GLLB-SC run on CsCl-type BaS, P = 3 GPa finished: calculated band gap = 3.37 eV; vs measured: BaS (rock salt, Fm-3m) at ambient pressure: band gap 3.78 eV (indirect)
PBEsol+U run on Tl2MnF4 [I4/mmm] finished: calculated band gap = 1.72 eV
DFT-PBEsol run on Pb3In4O9 [R32], at the lattice parameters of Ba3In4O9 finished: calculated band gap = 1.75 eV
HSEsol run on GaAl5As4Sb2 [P3m1] finished: calculated band gap = 0.54 eV
HSE12s+SOC run on Lu2ZnGe2 [Immm], on the lattice of Lu2ZnSi2 finished: calculated band gap = 0.00 eV
evGW0@PBEsol run on InGaTeS [Pm], Pm ordered phase, 100% dissimilar pairs finished: calculated band gap = 0.96 eV
HSE06+D3(BJ) run on HfTe5 [Cmcm] finished: calculated band gap = 0.00 eV; vs measured: band gap 0.01 eV (single crystal, 15 K, ARPES)
DFT-r2SCAN run on C6H8Cl2N2Pd [P2/c], (010) in-plane biaxial strain of +2%, no out-of-plane cell relaxation finished: calculated band gap = 1.62 eV